PbZn2(BO3)2 (Pccn): theory against experiment

Volume: calculated: r2SCAN 13.4 Å³/atom | expt.: 13.37 Å³/atom (290 K, diffraction)